| formula | symmetry | experimental value | method | volume [Å^3/atom] |
|---|---|---|---|---|
| Pd5Mo | P-62m, no. 189 | - | r2SCAN | 15 |
| V9O22 | P21, no. 4 | - | r2SCAN+U | 12 |
| MnCo3 | I4/mmm | - | r2SCAN | 12 |
| WZrMgO6 | P42nm, no. 102 | - | r2SCAN | 12 |
| Rh3Ti2Sc | P4/mmm, no. 123 | - | r2SCAN | 15 |
| Ga2Co3Sm | P6/mmm, no. 191 | - | r2SCAN | 15 |
| PaPb2Rb3S6 | C2/m, no. 12 | - | r2SCAN+rVV10 | 29 |
| In6Au4Rb | P-6m2, no. 187 | volume = 23.05 Å³/atom (293 K, diffraction) | r2SCAN | 24 |